compound & symmetry & case & functional & remark & result & measured \\
\hline
ZrSSe & R3m, no. 160 & - & optB88-vdW & - & formation energy -1.45 eV per atom & - \\
Li$_{3}$Pt$_{4}$Mn & Pmmm, no. 47 & - & HSE & - & volume 13.9 Å³ per atom & - \\
H$_{6}$NiO$_{3}$F$_{3}$ & R3m, no. 160 & - & PET-OMat-S (machine-learned potential) & - & bulk modulus 38 GPa & - \\
BSe (boron monoselenide) & R$\bar{3}$m, no. 166 & 1 GPa & HSE03 & - & electron effective mass 0.33 electron masses & - \\
Mo$_{2}$VO$_{8}$ & P$\bar{3}$m1, no. 164 & - & SCAN & - & calculated band gap 0.00 eV & - \\
TaCoSi & F-43m & - & HSE12 & - & median energy of the optical transitions 4.185 eV & - \\
Ge$_{5}$S$_{4}$Se & I4/m, no. 87 & - & GGA-PBEsol & - & density 4.848 g/cm³; mean distance to the nearest neighbour 2.660 Å; lattice constant a 8.514 Å; lattice constant c 5.390 Å; mean distance from the Ge site to its 6 nearest neighbours 2.694 Å & - \\
Fe5Te4 & I4/m & - & GGA-PBEsol & - & density 8.044 g/cm³; mean distance to the nearest neighbour 2.540 Å; lattice constant a 9.213 Å; lattice constant c 3.841 Å; mean distance from the Fe site to its first shell of neighbours 2.578 Å & - \\
BaSr2MgBi2O & I4mm & - & GGA-PBEsol & - & volume 30.9 Å³ per atom & - \\
Ru2FeNiAl4 & P4mm & - & GGA-PBEsol & - & lowest optical phonon at the zone centre (negative if imaginary) 113.1 cm⁻¹ & - \\
C₇H₄BrNS & P2₁ & at a pressure of 3 GPa & r2SCAN0 & - & calculated band gap 3.96 eV & - \\
SnIn$_{5}$Ru$_{6}$ & Cmmm, no. 65 & +2% biaxial strain parallel to (001) & r²SCAN & - & volume 16.8 Å³ per atom & - \\
PbNi$_{5}$Ge & P4/mmm, no. 123 & - & r²SCAN & - & calculated band gap 0.00 eV & - \\
SnPb$_{3}$S$_{4}$ & C2/c, no. 15 & uniaxial [001] strain of -1% & r²SCAN & - & energy relative to the unstrained cell 0.561 meV/atom; uniaxial stress, positive in tension -0.657 GPa & - \\
Mg$_{3}$Co$_{2}$ & P$\bar{3}$m1, no. 164 & - & rMS-RPBEl & doubtful & formation energy 0.28 eV per atom & - \\
Al$_{2}$SbAs & R$\bar{3}$m, no. 166 & - & r2SCAN+D4 & - & calculated band gap 0.29 eV & - \\
La$_{2}$PbO$_{4}$ & Cmcm, no. 63 & - & HSE & - & calculated band gap 3.84 eV & - \\
Pt$_{6}$Fe$_{5}$Mn & Cmmm, no. 65 & - & r²SCAN & not the ground state & lowest optical phonon at the zone centre (negative if imaginary) -93.84 cm⁻¹ & - \\
HgCd$_{4}$O$_{5}$ & I4/m, no. 87 & - & r²SCAN & - & reflectance at 589 nm 22.48 %; refractive index at 589 nm 2.689; extinction coefficient at 589 nm 0.515; refractive index at 193 nm 1.949; extinction coefficient at 193 nm 0.937 & - \\
Bi$_{2}$LaO$_{4}$Cl & P4/mmm, no. 123 & +0.5% biaxial strain parallel to (001) & GGA-PBEsol & - & calculated band gap 1.10 eV & unstrained Bi2LaO4Cl (P21/c): band gap 2.79 eV (powder, optical absorption edge) \\
V2IrNi2Si4 & P3m1 & - & PET-OMat-S (machine-learned potential) & without LO-TO splitting & highest zone-center phonon 349 cm⁻¹ & - \\
PbH$_{3}$BrClF & Pnma, no. 62 & - & rVV10 & - & calculated smallest direct gap 2.293 eV & - \\
LaBi (lanthanum bismuthide) & P4/mmm, no. 123 & 6 GPa & SCAN & doubtful & mean Fermi velocity 4.031 10⁵ m/s & - \\
Bi$_{3}$La$_{4}$Te & P2/c, no. 13 & (100)-plane biaxial strain: +1%, cell clamped out of plane & r²SCAN & - & density of states within about 0.4 eV of the Fermi level 0.364 states/eV per atom; energy relative to the unstrained cell 2.626 meV/atom; mean in-plane stress, positive in tension 1.130 GPa & - \\
Ga4N3P & Amm2 & - & GFN1-xTB (tight binding) & - & shear modulus (Hill average) 42.34 GPa; Young's modulus (Hill average) 108.4 GPa; Poisson's ratio (Hill average) 0.280; Vickers hardness (empirical estimate) 6.393 GPa; longitudinal speed of sound in a polycrystal 5.415 km/s; transverse speed of sound in a polycrystal 2.992 km/s & - \\
Mg$_{2}$Pb$_{5}$Se$_{2}$Te$_{5}$ & R3m, no. 160 & +1% biaxial strain parallel to (0001) & GGA-PBEsol & - & energy relative to the unstrained cell 1.227 meV/atom; mean in-plane stress, positive in tension 0.664 GPa & - \\
Lu5CuSe6S2 & R3m & - & HSE & - & calculated smallest direct gap 2.220 eV & - \\
CI$_{3}$F$_{3}$Si & C2/m, no. 12 & 1.5 GPa & HSE06+D3 & - & electron effective mass 0.99 electron masses & - \\
TiZnGa2 & P4/mmm & - & HSE & - & formation energy -0.41 eV per atom & - \\
La$_{2}$AsSb & Fd$\bar{3}$m, no. 227 & - & GGA-PBEsol & - & calculated band gap 0.00 eV & - \\
Pd$_{3}$Tl$_{2}$Se$_{4}$ & Fmmm, no. 69 & same cell size and shape as Tl$_{2}$Ni$_{3}$Se$_{4}$ & HSE & - & density of states within about 0.2 eV of the Fermi level 0.034 states/eV per atom & - \\
ilmenite-type ZnTiO3 & R-3 & +1% uniaxial strain along [0001], other dimensions held & GGA-PBEsol & - & hole mass (harmonic mean over directions) 1.399 m_e; energy relative to the unstrained cell 0.644 meV/atom; uniaxial stress, positive in tension 2.566 GPa & - \\